First-principles data

Within r2SCAN+rVV10, PdPaI6 in C2/m is found to have a V/N of 38.6 Å³/atom.
Cs2CrBr2Cl4 in Fmmm was studied in r2SCAN+U+rVV10, where its V/N equals 29.4 Å³/atom.
CoCrPaO6 in P-1 was studied in r2SCAN+U, where its V/N equals 12.3 Å³/atom.
Within r2SCAN+rVV10, Cs3Ce2BiTe6 in C2/m is found to have a V/N of 41.6 Å³/atom.
Within r2SCAN+U, Bi6Zn3Fe4O24 in P-1 is found to have a V/N of 13.6 Å³/atom.
Within r²SCAN, NiRh6Pt in C2/m is found to have a V/N of 13.6 Å³/atom.
La3Pd3Zn8 in Immm was studied in r²SCAN, where its V/N equals 19.1 Å³/atom.
Within r²SCAN, YVB4 in Pbam is found to have a V/N of 10.0 Å³/atom.
Within r²SCAN, SrCaSn3 in Cmcm is found to have a V/N of 32.5 Å³/atom.
Within r²SCAN, Ba5Zn4In in P4/mmm is found to have a V/N of 34.8 Å³/atom.
Within r²SCAN, Y3Mg3Ir2Au in P-62m is found to have a V/N of 21.1 Å³/atom.
Ta3VSe8 in R-3m was studied in r2SCAN+rVV10, where its V/N equals 22.6 Å³/atom.
Within r2SCAN+rVV10, B3N3H6Cl6 in Pnma is found to have a V/N of 13.8 Å³/atom. When it is measured, the volume is 14.46 Å³/atom (diffraction).
Cu2CdGeSe2S2 in C2 was studied in r²SCAN, where its V/N equals 21.4 Å³/atom.
HfZr3Pd12 in P4/mmm was studied in r²SCAN, where its V/N equals 15.9 Å³/atom.
Fe2GaO2(BO3) in Pbam was studied in r2SCAN+U, where its V/N equals 9.9 Å³/atom.
Mg6In8Ga in R-3 was studied in r²SCAN, where its V/N equals 24.6 Å³/atom.
Ni3PtO2(BO3)2 in C2/m was studied in r2SCAN+U, where its V/N equals 9.6 Å³/atom.
Sr2GaAl2 in C2/m was studied in r²SCAN, where its V/N equals 29.2 Å³/atom.
Within r²SCAN, Ba2SbO5 in Pnma is found to have a V/N of 15.8 Å³/atom.
Within r²SCAN, MnPd8Cu2 in C2/m is found to have a V/N of 14.3 Å³/atom.
Within r²SCAN, TiMnCoSn in F-43m is found to have a V/N of 15.1 Å³/atom.
SrLaPdAu in Amm2 was studied in r²SCAN, where its V/N equals 27.3 Å³/atom.
MoFe3Ni12 in P4/mmm was studied in r²SCAN, where its V/N equals 11.1 Å³/atom.